Computed values

PBE0@PBE run on Mg3CdF8 (Cmmm), +4.5% uniaxial strain along [100] finished: calculated energy band gap = 7.8 eV
PBEsol run on AlInSc2N4 (P4/mmm, tetragonal), same cell size and shape as Sc2GaAlN4 finished: bulk modulus B0 = 277 GPa
PBEsol run on Ru5Pt3 (P-6m2), -1% biaxial strain in the (0001) plane finished: density of states within about 0.2 eV of the Fermi energy = 1.065 states/eV per atom, E(ε) − E(0) = 5.306 meV atom⁻¹, average in-plane normal stress (+ tensile, − compressive) = -6.453 GPa
PBEsol run on VRuO4 (Cmmm, orthorhombic) finished: density of states within about 0.2 eV of the Fermi energy = 0.577 states/eV per atom
LDA run on Al2PAs (R3m) finished: bulk modulus B0 = 80 GPa
PBEsol run on Nb2SiN (P4/mmm, tetragonal) finished: calculated energy band gap = 0.0 eV
PBEsol run on Bi2Pd4ZrCa (R-3m, rhombohedral), at 8 GPa finished: length of lattice vector a = 4.682 Å, c lattice constant = 23.13 Å, D_calc = 11.06 g cm⁻³, mean nearest-neighbour distance = 2.762 Å, minimum distance from Zr to its nearest neighbors = 2.669 Å, maximum first-shell Zr–neighbour separation r_max = 2.811 Å
PBEsol run on SnHfO4 (P21/m, monoclinic) (remark: doubtful) finished: harmonic mean of the directional hole effective masses = 1.919 m0
MACE-MPA-0 (machine-learned potential) run on SnTiMg2O6 (R3, rhombohedral) finished: V/N = 11 Å3/atom
PBEsol run on CaSr (P4/mmm, tetragonal) (remark: doubtful) finished: V/N = 46 Å3/atom
PBE run on PdPtF8 (C2, monoclinic), -1% [100] uniaxial strain finished: maximum first-shell Pt–neighbour separation r_max = 2.041 Å, average transverse strain = 0.399 %
LDA run on TiHfSi2 (P21/m, monoclinic), (001) biaxial strain, ε = +2.4% finished: calculated energy band gap = 0.0 eV
PBE+D4 run on Sr2AlSbO6 (Fm-3m), at 20 GPa (remark: doubtful) finished: harmonic mean of the directional hole effective masses = 0.882 m0
HSE06@PBE run on ZnCdSSe (P3m1, trigonal), (0001) biaxial strain, ε = +0.75% finished: calculated energy band gap = 1.7 eV [experiment: Cd0.5Zn0.5S0.5Se0.5 (wurtzite, P63mc): band gap 2.45 eV (film, 300 K, optical transmission)]
PBE0@PBE run on W2Se3Te, sheet, +2.25% uniaxial strain in its plane, at right angles to a shortest lattice vector, other dimensions held finished: calculated energy band gap = 2.4 eV
GW (G0W0@PBE) run on GaInSSe (P3m1, trigonal), (0001) biaxial strain, ε = +3.6% finished: calculated energy band gap = 0.0 eV
PBEsol run on Ba2TiRuO6 (Pmm2), +2.25% shear strain between [010] and [100] finished: density of states within about 0.2 eV of the Fermi energy = 0.393 states/eV per atom, spin polarization near EF = 9.35 %, maximum local spin moment = 0.195 μ_B, E(ε) − E(0) = 2.219 meV atom⁻¹, shearing stress = 2.503 GPa
r²SCAN+rVV10 run on TiMoCSn (Pmm2, orthorhombic) finished: calculated energy band gap = 0.0 eV
GFN1-xTB (tight binding) run on SnSi5Ge6 (C2), -2% biaxial strain in the (010) plane finished: harmonic mean of the directional hole effective masses = 0.179 m0, E(ε) − E(0) = 6.712 meV atom⁻¹, average in-plane normal stress (+ tensile, − compressive) = -2.309 GPa
PBE run on InGaAlAs3 (Cm) finished: mean As-site bond distance (CN = 4) = 2.552 Å
PBE+D3(BJ) run on SbInSe2Te (R3m) finished: bulk modulus B0 = 36 GPa
LDA run on ZrMoTe4 (P-6m2) finished: formation energy = -0.5 eV per atom
RPBE run on Ti2CSi (R-3m, rhombohedral) finished: density of states within about 0.2 eV of the Fermi energy = 0.509 states/eV per atom, average Fermi velocity = 3.874 10⁵ m/s
HSE06@PBE run on GeSi4C5 (P3m1) finished: calculated energy band gap = 2.5 eV
PET-OMAD-S+D3(BJ) (machine-learned potential) run on ZnIn2Se4 (Ama2) finished: formation energy = -0.5 eV per atom
HSE06 run on GaInSc4Al2N8 (Cmmm, orthorhombic) finished: calculated energy band gap = 2.0 eV
LDA run on wurtzite InP finished: electron band mass = 0.05 m0 [experiment: InP (P63mc): electron mass 0.078 m_e (nanostructure, along c, magneto-photoluminescence up to 29 T)]
LDA run on AlGa5P6 (P3m1, trigonal) finished: harmonic mean of the directional hole effective masses = 0.267 m0
PBE run on L12 Ga3Sc finished: V/N = 18 Å3/atom [experiment: volume 17.17 Å³/atom (diffraction)]
GW (G0W0@PBE) run on layered perovskite TiSr2O4 finished: calculated Eg (direct) = 4.011 eV
MS2 run on NiAs-type VS (remark: doubtful: it includes the strain energy of another functional's geometry) finished: formation energy = -0.9 eV per atom [experiment: formation enthalpy -188 kJ/mol, or -0.974 eV/atom (B8, 298 K)]
PBE run on Co4YB4 (P42/nmc, tetragonal) finished: calculated gap between occupied and unoccupied bands at the sampled k-points (may overestimate the band gap, reported as 0 below 0.1 eV) = 0.00 eV